First-principles data

Compound  Space group  Case  Theory  Remark  Result  experimental value
hexagonal Cr$_2$MoVN$_4$  P$\bar{6}$m2, no. 187  (11$\bar{2}$0)-oriented surface, thickness t = 4.1 Å  r2SCAN meta-GGA  doubtful: differences from other cells or methods may come from unequal k-meshes, smearings or other settings  largest local spin magnetic moment μ$_{spin}$ 1.891 μB  -
tetragonal potassium tetrabromoplatinate(II) (K$_2$PtBr$_4$)  P4/mmm, no. 123  Br-site Se, 1/16 substitution  GGA-PBEsol  doubtful: the result may have an error that comes from the set-up or the analysis  largest local spin magnetic moment μ$_{spin}$ 0.337 μB  -
cubic Cs$_2$FeNiC$_6$N$_6$  Fm$\bar{3}$m, no. 225  -  r²SCAN+rVV10  -  largest local spin magnetic moment μ$_{spin}$ 1.707 μB  -
Mg2Sc2MnS6  -  (110) film, about 10 Å thick (on the ordered crystal's own axes), with O for the outermost S  GGA-PBEsol  doubtful: the result may have an error that comes from the set-up or the analysis  largest local spin magnetic moment μ$_{spin}$ 3.998 μB  -
monoclinic vanadium(III) chloride (VCl$_3$)  C2/m, no. 12  2D sheet, 1 ML  r²SCAN+D3(BJ)  doubtful  largest local spin magnetic moment μ$_{spin}$ 1.815 μB  -
rhombohedral HgRhF$_6$  R$\bar{3}$, no. 148  -  DFT-LDA  -  largest local spin magnetic moment μ$_{spin}$ 0.624 μB  -
B2 uranium arsenide  -  (110)-oriented surface, thickness t = 7.3 Å  GGA-PBEsol  doubtful: the result may have an error that comes from the set-up or the analysis  largest local spin magnetic moment μ$_{spin}$ 2.251 μB  -
rhombohedral Mn$_3$WO$_6$  R$\bar{3}$, no. 148  -  PBEsol+SOC  not the ground state  largest local spin magnetic moment μ$_{spin}$ 4.389 μB; largest orbital moment magnitude on any atom 0.036 μB  Mn3WO6 (Ni3TeO6-type, R3): ordered moment 4.4 μB (for Mn, 5 K, neutron powder diffraction)